DFT results

LAK predicts that HfTaSi4 (C2/m, monoclinic) has a calculated bandgap of 0.0 eV.
RPBE predicts that CaMgWMoO8 (I-4, tetragonal) has a calculated bandgap of 3.1 eV.
HSE06@PBE predicts that the (10-10) surface of wurtzite AlP (P63mc) (10.0 Å film) has a calculated bandgap of 2.6 eV. Experiment gives bulk AlP (sphalerite, F-43m) a band gap of 2.5 eV (298 K).
PBE0@PBE gives HfSi2GeO8 (P-1, triclinic) a calculated bandgap of 5.5 eV.
PBE0@PBE predicts that the (110) zincblende InP surface (F-43m, cubic) (slab thickness = 16.9 Å) has a calculated bandgap of 2.1 eV. Measurements on bulk InP (sphalerite, F-43m) find a band gap of 1.35 eV (at Γ).
LDA predicts that marcasite-type OsP2 has a calculated bandgap of 0.7 eV. As measured, it has an optical gap of 1.2 eV (ceramic, 298 K, approximate, sintered sample, diffuse reflectance).
GGA-PBE predicts that the (100) surface of BaIn4 (I4/mmm) (7.4 Å film) has a calculated bandgap of 0.0 eV.
HSE06@PBE gives K2NaTaNb2O9 (Pm, monoclinic) a calculated bandgap of 3.9 eV.
HSEsol gives a film, in (11-20) orientation, of Na2HCl (around 7 Å thick, {110} surface in the parent cubic setting, substitutional F on the outermost Cl sites) a calculated bandgap of 3.7 eV.
optB86b-vdW gives a 2D sheet of WSeTe (Imm2, orthorhombic) (thickness of 2 layers) a calculated bandgap of 1.1 eV.
LDA gives the (010) HfZrNbN3 surface (Imm2, orthorhombic) (slab thickness = 4.5 Å) a calculated bandgap of 0.0 eV.
GGA-PBE predicts that the (110) chalcopyrite CuInS2 surface (slab thickness = 3.9 Å) has a calculated bandgap of 1.3 eV. Experimentally, bulk CuInS2 (I-42d) has a band gap of 1.5 eV (optical absorption and thermoreflectance).